{"compound": "SnSi3O8", "space_group": "P2/m", "method": "PBEsol", "ΘD (elastic) [K]": 891.3}
{"compound": "K3LuBr6", "space_group": "C2/m", "method": "r2SCAN", "average volume per atom [Å3/atom]": 36.7}
{"compound": "HgNa2F5", "space_group": "#123", "method": "r2SCAN+SOC", "theoretical bandgap [eV]": 0.00}
{"compound": "PrSF", "space_group": "#129", "method": "SevenNet-l3i5 (machine-learned potential)", "lowest q = 0 optical phonon frequency ν_opt (minus sign if imaginary) [cm-1]": 84.25}
{"compound": "SiC", "space_group": "P-6m2", "system": "-1% uniaxial strain along [11-20]", "measured": "unstrained SiC (4H, P63mc): thermal conductivity 345 W/(m K) (single crystal, along c, 300 K, semi-insulating); unstrained SiC (hexagonal α, P63mc): thermal conductivity 490 W/(m K) (single crystal, in the basal plane, 298 K); unstrained SiC (α, P63mc): thermal conductivity 490 W/(m K) (300 K)", "method": "rev-vdW-DF2", "lowest q = 0 optical phonon frequency ν_opt (minus sign if imaginary) [cm-1]": 62.77, "direction-averaged lattice contribution to the thermal conductivity at room temperature [W m⁻¹ K⁻¹]": 59.56, "in-plane (⊥ c) lattice thermal conductivity at room temperature [W m⁻¹ K⁻¹]": 87.38, "phonon thermal conductivity along the c-axis at room temperature [W m⁻¹ K⁻¹]": 3.917, "isotropic average of the lattice thermal conductivity tensor at room temperature in the absence of isotopic disorder [W m⁻¹ K⁻¹]": 60.59}
{"compound": "HfZr4Cu", "space_group": "P4/mmm", "method": "PET-OMAD-S (machine-learned potential)", "c44 [GPa]": 48.08, "isotropic Poisson ratio (VRH)": 0.390, "longitudinal wave speed cL in a polycrystal [km/s]": 3.870, "polycrystalline shear wave velocity [km/s]": 1.642, "ΘD (elastic) [K]": 202.4}
{"compound": "Ge3C", "space_group": "#115", "method": "PBEsol", "E_f [eV/atom]": 0.53}
{"compound": "VPt", "space_group": "P4/mmm", "system": "+1.5% biaxial strain in the (100) plane", "measured": "unstrained VPt (P4/mmm): volume 14.08 Å³/atom (diffraction)", "method": "OFR2", "average volume per atom [Å3/atom]": 14.2}
{"compound": "Sn2HgBeAs4", "space_group": "#82", "method": "PET-OMat-S+D3(BJ) (machine-learned potential)", "bulk elastic modulus [GPa]": 60}
{"compound": "Ga2Al2Y", "space_group": "#139", "method": "r2SCAN", "remark": "doubtful: it relaxed to a cell whose proportions differ from the given one's by over 8%", "E_f [eV/atom]": -0.30}
{"compound": "Hg2SSe", "space_group": "#122", "method": "PBEsol", "theoretical bandgap [eV]": 0.00}
{"compound": "Y2MoAl3", "space_group": "R-3m", "method": "rSCAN", "remark": "doubtful: it includes the strain energy of another functional's geometry", "E_f [eV/atom]": -0.45}
{"compound": "Ag2SrSe2", "space_group": "#164", "method": "LDA", "average volume per atom [Å3/atom]": 22.9}
{"compound": "Mo5Ta3", "space_group": "#123", "method": "HSE06", "theoretical bandgap [eV]": 0.00}
{"compound": "SnBa2S3", "space_group": "#164", "method": "PET-OMAD-S (machine-learned potential)", "lowest q = 0 optical phonon frequency ν_opt (minus sign if imaginary) [cm-1]": 22.55}
{"compound": "Al3InSbAs3", "space_group": "#156", "system": "-3% biaxial strain in the (10-10) plane", "method": "optB88-vdW", "theoretical smallest direct gap [eV]": 0.320}
{"compound": "Al8Pt3Cu", "space_group": "#221", "method": "MACE-MPA-0 (machine-learned potential)", "polycrystalline shear modulus in the Voigt-Reuss-Hill approximation [GPa]": 41.39, "Hill-averaged Young's modulus [GPa]": 110.7, "c11 [GPa]": 154.1, "c12 [GPa]": 93.40, "c44 [GPa]": 50.95, "isotropic Poisson ratio (VRH)": 0.338}
{"compound": "Cd2CaCs2S4", "space_group": "#12", "method": "AM05", "average volume per atom [Å3/atom]": 28.8}
{"compound": "IrPt2Ag", "space_group": "Pmmm", "method": "HSE06", "E_f [eV/atom]": 0.15}
{"compound": "Al3Ga4InSb8", "space_group": "#160", "method": "r2SCAN", "lowest q = 0 optical phonon frequency ν_opt (minus sign if imaginary) [cm-1]": 23.88, "direction-averaged lattice contribution to the thermal conductivity at room temperature [W m⁻¹ K⁻¹]": 17.38, "in-plane (⊥ c) lattice thermal conductivity at room temperature [W m⁻¹ K⁻¹]": 20.28, "phonon thermal conductivity along the c-axis at room temperature [W m⁻¹ K⁻¹]": 11.58, "isotropic average of the lattice thermal conductivity tensor at room temperature in the absence of isotopic disorder [W m⁻¹ K⁻¹]": 17.69}
{"compound": "Sn3Ge2Si3", "space_group": "P3m1", "method": "HSE06", "mean density of states in a window of roughly ±0.2 eV centred on EF [states/eV per atom]": 0.110}
{"compound": "InBiPb2S5", "space_group": "#36", "system": "on the lattice of Ba2BiInS5", "method": "HSE06", "mean nearest-neighbour distance [Å]": 2.622, "average of the 8 shortest interatomic distances from the Pb site [Å]": 3.343}
{"compound": "Ti6RuTe2", "space_group": "P-62m", "method": "WC", "remark": "doubtful: it includes the strain energy of another functional's geometry", "E_f [eV/atom]": -0.46}
{"compound": "In3GaAs3Bi", "space_group": "R3m", "method": "HSE06", "theoretical bandgap [eV]": 0.00}